Relaxed structures from a DFT study of Co on Si's site in ZrSiO4 (I41/amd)

They can include metastable forms and reference structures, such as a clean host or a free molecule. Learned potentials proposed many of the starting structures, and made any amorphous part.

A periodic cell (CoO64Si15Zr16, net moment 3 μB), relaxed in DD-RSH-CAM with forces of up to 0.16 eV/Å left:
96
Lattice="6.6226 -6.6226 5.988 6.6226 6.6226 5.988 -6.6226 -6.6226 5.988" pbc="T T T"
O -1.202 -1.66 2.651
O 1.202 -1.639 2.651
Si 0 -1.652 3.737
Zr 3.299 1.647 3.798
O 3.319 -2.873 4.172
O 3.323 -0.463 4.166
O 0.011 -2.874 4.802
O -0.014 -0.472 4.84
Zr -0.001 -4.957 5.248
Si 3.311 -1.663 5.244
O -4.553 -5.016 5.676
O -2.123 -4.959 5.667
O 2.123 -4.971 5.668
O 4.549 -5.006 5.667
O 2.127 1.655 5.743
O 4.547 1.651 5.682
O 2.106 -1.662 6.321
O 4.523 -1.646 6.308
Si -3.332 -4.977 6.747
Si 3.334 -4.974 6.745
Zr -0.002 -1.659 6.731
Zr 6.624 -1.628 6.673
Zr 6.622 4.84 6.7
Si 3.347 1.651 6.772
O 6.63 -3.663 6.914
O 0 -6.164 7.133
O 6.611 -6.222 7.09
O 0 -3.757 7.148
O 6.62 0.438 7.165
O 6.628 2.836 7.166
O -3.337 -6.187 7.814
O 3.355 -6.179 7.819
O -3.361 -3.766 7.816
O 3.346 -3.76 7.809
O 3.353 0.443 7.845
O 3.361 2.864 7.841
Zr -3.314 -8.273 8.233
Zr 3.317 -8.273 8.239
Si 0.001 -4.966 8.225
Zr 3.313 -1.669 8.24
Si 6.623 1.629 8.248
Co 6.633 -4.736 8.286
O -1.214 -8.233 8.61
O 1.215 -8.229 8.609
O -1.212 -1.668 8.646
O 1.209 -1.668 8.644
O 7.828 -1.684 8.647
O 5.414 -1.689 8.651
O -1.205 -4.971 9.299
O 1.209 -4.971 9.296
O 5.418 1.647 9.322
O 7.827 1.642 9.324
O 7.907 -4.992 9.501
O 5.34 -4.943 9.508
Si 0.001 -8.233 9.667
Si -0.001 -1.654 9.716
Si 6.622 -1.655 9.723
Zr 3.325 1.644 9.74
Zr 9.919 1.645 9.735
Zr 3.327 -4.971 9.79
O 3.294 -9.5 10.16
O 3.313 -7.084 10.153
O 3.282 -2.865 10.159
O 9.955 -2.864 10.156
O 9.936 -0.452 10.153
O 3.31 -0.449 10.157
O -0.002 -9.462 10.686
O -0.002 -7.053 10.776
O 0 -2.88 10.79
O 6.636 -2.847 10.815
O 0 -0.456 10.788
O 6.62 -0.438 10.791
Zr -0.001 -11.527 11.125
Si 3.311 -8.286 11.229
Zr 0.003 -4.986 11.198
Si 3.3 -1.657 11.227
Si 9.947 -1.658 11.226
Zr 6.624 -4.979 11.257
O 2.078 -4.974 11.669
O 4.499 -4.98 11.736
O 2.098 -8.259 12.291
O 4.515 -8.297 12.308
O 2.085 -1.657 12.301
O 4.508 -1.663 12.297
O 8.745 -1.654 12.303
O 11.162 -1.66 12.297
Zr 6.625 -1.647 12.696
Si 3.276 -4.974 12.762
O 6.62 -3.743 13.148
O 6.624 -6.182 13.152
O 3.269 -6.184 13.834
O 3.264 -3.757 13.827
Zr 3.306 -8.294 14.22
Si 6.623 -4.961 14.201
O 5.409 -4.957 15.272
O 7.835 -4.954 15.276

A periodic cell (CoO64Si15Zr16, charge +3, net moment 2 μB), relaxed in HSE06 with forces of up to 0.15 eV/Å left:
96
Lattice="6.6226 -6.6226 5.988 6.6226 6.6226 5.988 -6.6226 -6.6226 5.988" pbc="T T T"
O 1.172 -1.599 2.624
O -1.225 -1.697 2.66
Si -0.011 -1.645 3.75
Zr 3.386 1.572 3.868
O 3.278 -2.895 4.133
O 3.277 -0.476 4.187
O 0.018 -2.861 4.819
O -0.028 -0.407 4.807
Zr 0.013 -4.953 5.234
Si 3.264 -1.704 5.238
O 2.1 -4.94 5.647
O -4.593 -5.074 5.717
O -2.114 -4.954 5.674
O 4.554 -5.007 5.668
O 4.577 1.613 5.708
O 2.16 1.627 5.766
O 2.073 -1.692 6.343
O 4.495 -1.689 6.289
Zr 6.545 -1.59 6.609
Si -3.327 -5.043 6.73
Si 3.31 -4.983 6.722
Zr 0.003 -1.653 6.757
Si 3.383 1.63 6.813
Zr 6.603 4.784 6.758
O 6.643 -3.697 6.949
O -0.014 -6.159 7.126
O -0.023 -3.723 7.164
O 6.66 0.411 7.163
O 6.629 2.811 7.154
O 3.247 -6.198 7.807
O 5.972 -5.982 7.823
O -3.498 -3.758 7.775
O 3.356 -3.796 7.843
O -3.292 -6.193 7.855
O 3.366 0.414 7.869
O 3.375 2.853 7.862
Zr -3.32 -8.3 8.207
Zr 3.279 -8.31 8.229
Si -0.046 -4.954 8.205
Co 7.837 -3.786 8.21
Zr 3.292 -1.67 8.256
Si 6.639 1.604 8.256
O -1.24 -8.223 8.595
O 1.201 -8.216 8.601
O 5.403 -1.652 8.606
O 7.836 -1.873 8.679
O -1.197 -1.585 8.699
O 1.21 -1.605 8.71
O 5.53 -5.437 8.774
O 1.162 -4.961 9.306
O -1.235 -4.939 9.302
O 5.433 1.633 9.333
O 7.865 1.635 9.301
O 7.917 -4.954 9.498
Si -0.023 -8.207 9.648
Zr 3.135 -4.99 9.702
Si 6.555 -1.687 9.732
Zr 9.937 1.653 9.711
Si 0.01 -1.583 9.804
Zr 3.337 1.633 9.755
O 3.311 -7.069 10.14
O 3.298 -2.901 10.141
O 9.983 -2.897 10.134
O 9.909 -0.452 10.132
O 3.268 -9.508 10.174
O 3.307 -0.46 10.164
O -0.031 -9.428 10.698
O -0.035 -7.016 10.758
O -0.008 -2.865 10.821
O 6.516 -2.943 10.757
O 6.644 -0.466 10.78
O -0.008 -0.412 10.966
Zr -0.008 -11.462 11.112
Si 3.293 -8.281 11.236
Zr 0.009 -4.96 11.224
Si 3.291 -1.684 11.226
Si 9.934 -1.683 11.214
Zr 6.75 -4.98 11.342
O 4.563 -4.983 11.505
O 2.107 -4.973 11.631
O 4.521 -8.292 12.321
O 2.076 -8.244 12.316
O 2.072 -1.687 12.309
O 4.514 -1.661 12.287
O 8.705 -1.718 12.273
O 11.143 -1.653 12.313
Si 3.385 -4.961 12.654
Zr 6.605 -1.635 12.694
O 6.647 -3.741 13.141
O 6.646 -6.17 13.159
O 3.367 -3.76 13.748
O 3.37 -6.168 13.757
Zr 3.401 -8.193 14.222
Si 6.645 -4.947 14.221
O 5.422 -4.95 15.282
O 7.853 -4.942 15.299

A periodic cell (CoO64Si15Zr16, charge +2, net moment 7 μB), relaxed in HSE06 with forces of up to 0.10 eV/Å left:
96
Lattice="6.6226 -6.6226 5.988 6.6226 6.6226 5.988 -6.6226 -6.6226 5.988" pbc="T T T"
O -1.211 -1.66 2.643
O 1.214 -1.64 2.648
Si 0.001 -1.648 3.728
Zr 3.424 1.652 3.812
O 3.308 -2.89 4.153
O 3.342 -0.451 4.181
O -0.007 -2.866 4.807
O -0.018 -0.41 4.788
Zr -0.014 -4.97 5.247
Si 3.317 -1.677 5.236
O -2.333 -4.971 5.611
O 4.489 -4.971 5.641
O 2.06 -4.971 5.668
O 2.143 1.652 5.721
O 4.591 1.652 5.68
O -4.91 -4.971 6.165
O 2.099 -1.667 6.31
O 4.541 -1.68 6.307
Si 3.28 -4.971 6.737
Zr -0.004 -1.666 6.723
Zr 6.631 -1.537 6.694
Si 3.373 1.652 6.748
Zr 6.631 4.841 6.694
Si -3.39 -4.971 6.835
O 6.479 -6.289 7.072
O -0.045 -6.176 7.124
O -0.046 -3.765 7.124
O 6.478 -3.652 7.072
O 6.643 0.458 7.156
O 6.643 2.846 7.155
O 3.325 -6.18 7.818
O 3.325 -3.761 7.818
O 3.377 0.435 7.815
O 3.376 2.869 7.815
O -3.272 -6.195 7.874
O -3.272 -3.746 7.873
Zr -3.302 -8.286 8.238
Zr 3.307 -8.271 8.223
Si -0.005 -4.97 8.205
Co 6.849 -4.971 8.226
Zr 3.307 -1.67 8.223
Si 6.644 1.653 8.245
O -1.208 -8.285 8.633
O 1.22 -8.248 8.628
O -1.208 -1.656 8.633
O 1.22 -1.694 8.628
O 5.412 -1.659 8.632
O 7.836 -1.68 8.636
O -1.17 -4.971 9.325
O 1.223 -4.97 9.27
O 5.413 -4.97 9.282
O 5.428 1.653 9.32
O 7.839 1.653 9.325
O 7.983 -4.97 9.483
Zr 3.369 1.652 9.643
Si 0.009 -8.277 9.703
Zr 3.238 -4.971 9.74
Si 0.008 -1.664 9.702
Si 6.623 -1.67 9.716
Zr 9.901 1.652 9.697
O 3.266 -9.517 10.145
O 3.325 -7.07 10.143
O 3.326 -2.872 10.144
O 3.266 -0.424 10.145
O 9.931 -0.429 10.141
O 9.965 -2.867 10.169
O 0.009 -9.498 10.767
O 0.014 -7.051 10.782
O 0.014 -2.89 10.781
O 6.605 -2.907 10.778
O 6.615 -0.45 10.794
O 0.009 -0.444 10.767
Zr -0.136 -11.594 11.112
Si 3.31 -8.295 11.219
Zr 0.032 -4.971 11.201
Si 3.311 -1.646 11.218
Si 9.94 -1.642 11.224
Zr 6.684 -4.97 11.311
O 2.108 -4.971 11.632
O 4.549 -4.971 11.633
O 2.091 -8.296 12.295
O 4.527 -8.289 12.292
O 4.527 -1.651 12.292
O 8.722 -1.651 12.298
O 2.091 -1.645 12.295
O 11.163 -1.639 12.295
Si 3.338 -4.971 12.711
Zr 6.619 -1.652 12.71
O 6.677 -6.185 13.156
O 6.677 -3.756 13.156
O 3.305 -6.184 13.787
O 3.306 -3.757 13.787
Zr 3.32 -8.278 14.226
Si 6.67 -4.971 14.227
O 5.409 -4.971 15.252
O 7.863 -4.971 15.348

A periodic cell (CoO64Si15Zr16, charge +1, net moment 6 μB), relaxed in HSE06 with forces of up to 0.14 eV/Å left:
96
Lattice="6.6226 -6.6226 5.988 6.6226 6.6226 5.988 -6.6226 -6.6226 5.988" pbc="T T T"
O -1.22 -1.651 2.652
O 1.212 -1.628 2.657
Si -0.007 -1.641 3.728
Zr 3.371 1.657 3.788
O 3.305 -2.871 4.16
O 3.333 -0.435 4.173
O 0.006 -2.849 4.817
O -0.037 -0.398 4.782
Zr 0.001 -4.968 5.24
Si 3.315 -1.657 5.238
O -2.118 -4.974 5.663
O 2.102 -4.966 5.667
O -4.569 -4.93 5.698
O 4.54 -4.949 5.668
O 2.115 1.655 5.733
O 4.549 1.658 5.682
O 4.533 -1.666 6.316
O 2.096 -1.641 6.309
Si 3.319 -4.967 6.744
Zr -0.007 -1.664 6.723
Zr 6.624 -1.56 6.712
Zr 6.621 4.907 6.691
Si -3.326 -4.961 6.752
Si 3.342 1.655 6.775
O 6.613 -6.27 6.99
O -0.004 -6.182 7.146
O -0.008 -3.756 7.139
O 6.597 -3.702 7.122
O 6.62 0.46 7.167
O 6.625 2.864 7.162
O -3.34 -6.179 7.823
O 3.317 -6.181 7.823
O 3.323 -3.758 7.831
O -3.316 -3.748 7.828
O 3.353 0.435 7.84
O 3.344 2.872 7.843
Zr -3.313 -8.278 8.234
Zr 3.31 -8.278 8.232
Co 6.746 -5.091 8.234
Si -0.013 -4.968 8.215
Zr 3.311 -1.655 8.234
Si 6.623 1.669 8.253
O -1.216 -8.269 8.649
O -1.216 -1.688 8.625
O 1.22 -1.698 8.628
O 5.413 -1.667 8.637
O 7.836 -1.662 8.645
O 1.216 -8.266 8.65
O -1.209 -4.969 9.305
O 1.196 -4.964 9.301
O 5.356 -4.942 9.345
O 5.412 1.664 9.329
O 7.838 1.66 9.322
O 7.926 -4.956 9.477
Si -0.001 -8.28 9.723
Si 0 -1.687 9.693
Si 6.623 -1.664 9.724
Zr 3.319 1.662 9.746
Zr 9.925 1.661 9.729
Zr 3.216 -4.968 9.756
O 3.306 -9.489 10.156
O 3.306 -7.053 10.154
O 3.322 -2.877 10.152
O 9.941 -2.87 10.158
O 3.296 -0.441 10.158
O 9.938 -0.435 10.153
O 0 -0.46 10.735
O -0.001 -9.489 10.801
O 0.001 -7.047 10.797
O -0.002 -2.894 10.786
O 6.604 -2.884 10.8
O 6.622 -0.446 10.8
Zr -0.018 -11.622 11.146
Si 3.307 -8.274 11.228
Zr -0.008 -4.96 11.227
Si 3.313 -1.659 11.23
Si 9.93 -1.652 11.228
Zr 6.654 -4.948 11.308
O 2.08 -4.968 11.659
O 4.522 -4.967 11.655
O 2.085 -8.273 12.301
O 4.522 -8.272 12.3
O 2.091 -1.678 12.295
O 8.713 -1.659 12.303
O 11.149 -1.662 12.298
O 4.526 -1.648 12.307
Si 3.313 -4.967 12.732
Zr 6.618 -1.646 12.727
O 6.632 -6.188 13.151
O 6.63 -3.751 13.157
O 3.299 -6.183 13.806
O 3.301 -3.752 13.807
Zr 3.311 -8.277 14.224
Si 6.628 -4.972 14.222
O 5.406 -4.974 15.287
O 7.844 -4.976 15.293

A periodic cell (CoO64Si15Zr16, charge -3, net moment 2 μB), relaxed in HSE06 with forces of up to 0.17 eV/Å left:
96
Lattice="6.6226 -6.6226 5.988 6.6226 6.6226 5.988 -6.6226 -6.6226 5.988" pbc="T T T"
O -1.221 -1.63 2.678
O 1.218 -1.628 2.676
Si 0 -1.644 3.74
Zr 3.259 1.676 3.782
O 3.313 -2.87 4.173
O 3.334 -0.441 4.17
O 0.003 -2.883 4.796
O 0.002 -0.465 4.85
Zr -0.001 -4.968 5.24
Si 3.316 -1.652 5.24
O -4.501 -4.975 5.626
O 4.502 -4.966 5.63
O -2.09 -4.977 5.673
O 2.085 -4.965 5.684
O 4.548 1.655 5.687
O 2.107 1.66 5.79
O 2.098 -1.654 6.306
O 4.526 -1.633 6.31
Si -3.323 -4.996 6.745
Si 3.324 -4.968 6.74
Zr -0.014 -1.661 6.735
Zr 6.644 -1.709 6.698
Zr 6.628 5.022 6.675
Si 3.353 1.659 6.782
O 6.621 -6.278 6.92
O 6.602 -3.661 6.908
O -0.001 -6.183 7.147
O 0.014 -3.768 7.136
O 6.614 0.447 7.164
O 6.622 2.88 7.175
O -3.333 -6.238 7.78
O 3.338 -6.189 7.801
O -3.339 -3.825 7.832
O 3.34 -3.75 7.803
O 3.363 0.439 7.85
O 3.367 2.88 7.848
Zr -3.326 -8.264 8.238
Zr 3.329 -8.261 8.234
Si 0.004 -4.97 8.234
Co 6.631 -4.96 8.234
Zr 3.327 -1.672 8.229
Si 6.621 1.659 8.233
O -1.216 -8.227 8.618
O 1.225 -8.223 8.62
O -1.153 -1.723 8.595
O 1.264 -1.708 8.63
O 7.766 -1.685 8.636
O 5.353 -1.678 8.688
O -1.207 -4.977 9.303
O 1.225 -4.969 9.293
O 5.408 1.653 9.321
O 7.822 1.668 9.332
O 5.312 -4.97 9.548
O 7.929 -4.989 9.56
Si 0.004 -8.238 9.686
Si 0.027 -1.702 9.679
Si 6.595 -1.668 9.723
Zr 9.93 1.641 9.732
Zr 3.314 1.652 9.75
Zr 3.367 -4.963 9.793
O 3.312 -9.495 10.143
O 3.297 -7.069 10.144
O 3.29 -2.869 10.162
O 9.951 -2.876 10.196
O 3.308 -0.437 10.165
O 9.927 -0.421 10.199
O 0.005 -9.484 10.677
O 0.012 -0.461 10.687
O 0 -7.042 10.78
O 0.013 -2.892 10.786
O 6.615 -2.846 10.842
O 6.614 -0.435 10.795
Zr -0.002 -11.59 11.236
Si 3.316 -8.28 11.218
Zr 0.001 -4.967 11.228
Zr 6.623 -4.97 11.22
Si 3.311 -1.657 11.228
Si 9.933 -1.652 11.238
O 2.076 -4.955 11.67
O 4.507 -4.956 11.769
O 2.092 -8.262 12.259
O 4.547 -8.286 12.257
O 2.099 -1.677 12.294
O 4.531 -1.66 12.291
O 8.718 -1.656 12.313
O 11.144 -1.671 12.312
Zr 6.619 -1.654 12.706
Si 3.266 -4.941 12.777
O 6.628 -6.191 13.162
O 6.622 -3.732 13.172
O 3.26 -3.704 13.825
O 3.245 -6.121 13.861
Zr 3.295 -8.296 14.222
Si 6.624 -4.966 14.222
O 5.4 -4.962 15.282
O 7.858 -4.969 15.272

A periodic cell (CoO64Si15Zr16, charge +3), relaxed in DD-RSH-CAM with forces of up to 0.22 eV/Å left:
96
Lattice="6.6226 -6.6226 5.988 6.6226 6.6226 5.988 -6.6226 -6.6226 5.988" pbc="T T T"
O 1.167 -1.624 2.615
O -1.219 -1.684 2.655
Si -0.009 -1.651 3.74
Zr 3.331 1.598 3.837
O 3.283 -2.898 4.139
O 3.262 -0.485 4.179
O 0.006 -2.862 4.809
O -0.007 -0.417 4.792
Zr 0.032 -4.968 5.228
Si 3.249 -1.699 5.229
O -2.219 -4.998 5.606
O 2.096 -4.955 5.651
O 4.52 -5.016 5.667
O 2.174 1.62 5.74
O 4.579 1.618 5.686
O -4.798 -4.957 6.195
O 2.068 -1.699 6.335
O 4.468 -1.677 6.287
Zr 6.497 -1.586 6.627
Si 3.292 -4.984 6.734
Zr 0 -1.641 6.745
Si -3.278 -5.075 6.786
Si 3.397 1.629 6.773
Zr 6.616 4.769 6.75
O 6.444 -3.661 6.999
O -0.036 -6.15 7.104
O -0.048 -3.741 7.142
O 6.636 2.802 7.139
O 6.671 0.416 7.155
O 3.259 -6.189 7.822
O -3.337 -3.796 7.845
O 3.326 -3.799 7.842
Co 8 -3.811 7.79
O 3.379 0.425 7.838
O 3.389 2.845 7.825
O -3.206 -6.233 7.866
O 5.951 -5.863 8.062
Zr -3.307 -8.313 8.214
Zr 3.278 -8.295 8.227
Si -0.056 -4.956 8.198
Zr 3.283 -1.682 8.249
Si 6.667 1.604 8.235
O -1.222 -8.251 8.59
O 1.199 -8.227 8.602
O 7.807 -1.958 8.624
O 5.387 -1.616 8.628
O -1.184 -1.569 8.7
O 1.207 -1.607 8.703
O 5.466 -5.322 8.972
O 1.158 -4.966 9.287
O -1.218 -4.949 9.307
O 5.463 1.635 9.308
O 7.871 1.643 9.293
O 7.953 -4.82 9.416
Si -0.018 -8.221 9.65
Zr 3.396 1.635 9.649
Zr 3.126 -4.991 9.728
Si 6.578 -1.726 9.706
Zr 9.938 1.657 9.692
Si 0.018 -1.574 9.799
O 3.286 -2.873 10.132
O 10.013 -2.856 10.149
O 9.911 -0.442 10.131
O 3.272 -9.541 10.163
O 3.269 -7.107 10.162
O 3.254 -0.429 10.176
O -0.038 -9.437 10.7
O 6.683 -0.489 10.747
O -0.027 -7.037 10.757
O 0.003 -2.851 10.813
O 6.512 -2.922 10.788
O 0.001 -0.407 10.961
Zr -0.089 -11.446 11.139
Si 3.282 -8.33 11.24
Zr -0.005 -4.971 11.189
Si 3.288 -1.666 11.221
Si 9.948 -1.658 11.223
Zr 6.798 -4.955 11.273
O 4.551 -4.984 11.506
O 2.11 -4.975 11.626
O 2.071 -8.399 12.33
O 4.504 -8.299 12.32
O 2.087 -1.682 12.313
O 4.51 -1.66 12.273
O 8.73 -1.695 12.284
O 11.151 -1.627 12.317
Si 3.385 -4.974 12.65
Zr 6.609 -1.652 12.68
O 6.705 -3.756 13.145
O 6.689 -6.165 13.156
O 3.353 -6.181 13.746
O 3.365 -3.782 13.747
Si 6.688 -4.956 14.227
Zr 3.413 -8.204 14.253
O 5.442 -4.95 15.27
O 7.869 -4.951 15.359

A periodic cell (CoO64Si15Zr16, charge +3, net moment 2 μB), relaxed in DD-RSH-CAM with forces of up to 0.23 eV/Å left:
96
Lattice="6.6226 -6.6226 5.988 6.6226 6.6226 5.988 -6.6226 -6.6226 5.988" pbc="T T T"
O 1.171 -1.609 2.614
O -1.213 -1.67 2.65
Si -0.006 -1.641 3.74
Zr 3.386 1.587 3.847
O 3.287 -2.893 4.137
O 3.27 -0.48 4.18
O 0.009 -2.856 4.806
O -0.008 -0.41 4.798
Zr 0.025 -4.963 5.218
Si 3.254 -1.698 5.23
O -2.214 -4.987 5.609
O 2.096 -4.954 5.646
O 4.523 -5.021 5.662
O 2.178 1.623 5.74
O 4.582 1.612 5.689
O -4.787 -5.029 6.115
O 2.071 -1.696 6.333
O 4.473 -1.667 6.284
Zr 6.514 -1.595 6.603
Si 3.296 -4.983 6.726
Zr 0.001 -1.649 6.748
Zr 6.616 4.768 6.742
Si -3.306 -5.07 6.768
Si 3.393 1.63 6.78
O 6.481 -3.639 6.942
O -0.034 -6.148 7.1
O -0.044 -3.74 7.138
O 6.638 2.801 7.143
O 6.675 0.413 7.155
O 3.26 -6.187 7.813
O -3.387 -3.785 7.815
O 3.328 -3.797 7.834
O 3.378 0.427 7.845
O 3.392 2.846 7.831
O -3.204 -6.216 7.874
Co 7.905 -3.884 7.986
O 5.91 -5.849 8.077
Zr -3.307 -8.308 8.208
Zr 3.283 -8.296 8.221
Si -0.048 -4.956 8.192
Zr 3.29 -1.677 8.248
Si 6.664 1.599 8.237
O -1.221 -8.236 8.581
O 1.201 -8.21 8.587
O 7.815 -1.979 8.648
O 5.394 -1.633 8.626
O -1.187 -1.585 8.692
O 1.204 -1.613 8.7
O 5.445 -5.293 8.987
O 1.161 -4.966 9.283
O -1.212 -4.944 9.304
O 5.458 1.631 9.31
O 7.868 1.64 9.296
O 7.944 -4.863 9.444
Si -0.013 -8.209 9.635
Zr 3.125 -4.989 9.722
Si 6.573 -1.726 9.713
Zr 3.385 1.64 9.668
Zr 9.941 1.652 9.697
Si 0.013 -1.583 9.796
O 3.287 -7.091 10.149
O 3.291 -2.88 10.133
O 10.013 -2.877 10.145
O 9.909 -0.458 10.123
O 3.267 -9.522 10.163
O 3.265 -0.438 10.168
O -0.026 -9.427 10.676
O -0.028 -7.028 10.745
O 0.004 -2.861 10.811
O 6.514 -2.935 10.787
O 6.676 -0.491 10.753
O -0.008 -0.421 10.959
Zr -0.062 -11.436 11.141
Si 3.286 -8.306 11.234
Zr 0.011 -4.97 11.205
Si 3.291 -1.669 11.218
Si 9.948 -1.671 11.216
Zr 6.773 -4.966 11.331
O 4.557 -4.986 11.524
O 2.113 -4.972 11.628
O 2.079 -8.321 12.32
O 4.512 -8.293 12.312
O 2.09 -1.685 12.311
O 4.511 -1.659 12.271
O 8.728 -1.703 12.275
O 11.15 -1.639 12.312
Si 3.383 -4.971 12.659
Zr 6.611 -1.644 12.677
O 6.682 -6.163 13.165
O 6.695 -3.755 13.153
O 3.354 -6.176 13.754
O 3.363 -3.778 13.751
Zr 3.404 -8.21 14.231
Si 6.682 -4.953 14.239
O 5.44 -4.952 15.275
O 7.869 -4.949 15.352

A periodic cell (CoO64Si15Zr16, charge +1, net moment 4 μB), relaxed in DD-RSH-CAM with forces of up to 0.16 eV/Å left:
96
Lattice="6.6226 -6.6226 5.988 6.6226 6.6226 5.988 -6.6226 -6.6226 5.988" pbc="T T T"
O -1.21 -1.611 2.654
O 1.211 -1.612 2.654
Si 0.001 -1.622 3.722
Zr 3.46 1.655 3.783
O 3.304 -2.847 4.16
O 3.306 -0.421 4.172
O 0.001 -2.817 4.817
O 0.001 -0.36 4.753
Zr 0 -4.968 5.227
Si 3.302 -1.643 5.237
O -4.502 -4.968 5.649
O 4.503 -4.967 5.649
O -2.09 -4.968 5.678
O 2.092 -4.968 5.676
O 2.113 1.655 5.724
O 4.538 1.655 5.687
O 2.093 -1.639 6.309
O 4.509 -1.636 6.309
Si -3.312 -4.967 6.742
Si 3.312 -4.968 6.741
Zr 0 -1.682 6.741
Zr 6.624 -1.649 6.682
Zr 6.624 4.96 6.681
Si 3.326 1.655 6.776
O 6.621 -6.245 6.956
O 6.626 -3.69 6.956
O 0.001 -6.173 7.14
O 0.001 -3.761 7.14
O 6.622 0.451 7.172
O 6.622 2.86 7.171
O -3.329 -6.166 7.831
O 3.329 -6.167 7.831
O -3.328 -3.768 7.831
O 3.33 -3.769 7.831
O 3.336 0.446 7.841
O 3.336 2.865 7.842
Co 6.618 -4.967 8.144
Zr -3.318 -8.282 8.23
Zr 3.319 -8.28 8.231
Si 0 -4.968 8.206
Zr 3.32 -1.654 8.232
Si 6.623 1.655 8.248
O -1.21 -8.224 8.63
O 1.211 -8.224 8.63
O -1.209 -1.711 8.63
O 1.211 -1.712 8.629
O 5.412 -1.702 8.641
O 7.835 -1.701 8.643
O -1.187 -4.967 9.3
O 1.188 -4.967 9.3
O 5.423 1.655 9.334
O 7.822 1.655 9.335
O 5.351 -4.971 9.461
O 7.892 -4.963 9.458
Si 0 -8.237 9.701
Si 0.001 -1.698 9.701
Si 6.623 -1.69 9.709
Zr 3.161 -4.968 9.774
Zr 3.324 1.655 9.759
Zr 9.922 1.655 9.754
O 3.32 -9.469 10.147
O 3.32 -0.466 10.147
O 9.927 -0.467 10.148
O 3.318 -7.044 10.161
O 3.318 -2.892 10.162
O 9.929 -2.89 10.16
O 0 -9.459 10.732
O 6.623 -2.95 10.742
O 0.001 -0.476 10.731
O 0 -7.039 10.796
O 0 -2.897 10.795
O 6.623 -0.496 10.805
Zr 0.002 -11.59 11.182
Si 3.321 -8.265 11.226
Si 3.321 -1.669 11.225
Si 9.926 -1.669 11.226
Zr 0.001 -4.968 11.274
Zr 6.622 -4.967 11.408
O 2.084 -4.968 11.676
O 4.511 -4.968 11.715
O 2.113 -8.259 12.297
O 4.533 -8.261 12.296
O 2.114 -1.676 12.297
O 4.531 -1.674 12.297
O 8.714 -1.674 12.297
O 11.133 -1.676 12.298
Zr 6.622 -1.629 12.732
Si 3.297 -4.968 12.765
O 6.624 -6.182 13.188
O 6.624 -3.752 13.188
O 3.286 -6.178 13.83
O 3.286 -3.757 13.829
Zr 3.305 -8.276 14.215
Si 6.623 -4.967 14.26
O 5.404 -4.967 15.305
O 7.842 -4.967 15.305
